crystal & symmetry & system & method & remark & result & expt. \\
\hline
YIn2GaN4 & #6 & - & DFT (r2SCAN) & - & electron effective mass 0.14 m_0 & - \\
VNi2Si2 & #127 & - & SOGGA11 & - & ΔHf -0.31 eV per atom & - \\
ScRh2Pt & #123 & - & DFT-LDA & - & ΔHf -0.79 eV per atom & - \\
Pd2Ga3 & #164 & - & hybrid DFT (HSE06) & - & density of electronic states g(E) within roughly 0.2 eV on either side of the Fermi level 0.228 states/eV per atom; polycrystalline shear modulus in the Voigt-Reuss-Hill approximation 48.41 GPa; E_Hill 128.0 GPa; C11 178.9 GPa; C12 82.18 GPa; C13 84.68 GPa & - \\
Pb4CoCuAg2N2 & #139 & - & SevenNet-l3i5 (machine-learned potential) & - & ΔHf 0.30 eV per atom & - \\
Pt5Al3 & #65 & - & r2SCAN+SOC & doubtful: it includes the strain energy of another functional's geometry & ΔHf -0.92 eV per atom & Pt5Al3 (Pbam): formation enthalpy -704 kJ/mol (quoted from the de Boer and Pretorius compilations) \\
TeAsI & #156 & - & r2SCAN+D3(BJ) & - & a-axis lattice constant 4.043 Å; c 6.760 Å; density 5.717 g cm⁻³; average nearest-neighbour interatomic distance 2.877 Å; average bond length from As to its 6 closest atoms 2.919 Å & - \\
CaAs2 & P21/m & - & DFT (PBEsol) & doubtful: differences from other cells or methods may come from unequal k-meshes, smearings or other settings & polycrystalline shear modulus in the Voigt-Reuss-Hill approximation 26.47 GPa; E_Hill 67.52 GPa & - \\
Zn4Se2STe & #6 & - & LDA (VWN) & doubtful: it includes the strain energy of another functional's geometry & enthalpy of mixing ΔH_mix from the Pmm2 end members Zn4Se3Te and Zn4S3Te 2.571 meV/atom & - \\
NiPdZn2As2 & #115 & -0.75% strain applied along the [100] axis & DFT (PBEsol) & - & wavenumber of the lowest-lying optical phonon at the Brillouin zone centre (negative if imaginary) 70.24 cm-1 & - \\
Rh2ZnSi & #123 & constrained to the Rh2ZnAl lattice & MS-PBEl & - & density of electronic states g(E) within roughly 0.2 eV on either side of the Fermi level 0.351 states/eV per atom; mean carrier speed at the Fermi energy 4.565 10⁵ m/s & - \\
Zn2AgInTe4 & I-42m & - & DD-r2SCANH & - & theoretical lowest direct band-gap energy E_dir 1.634 eV & - \\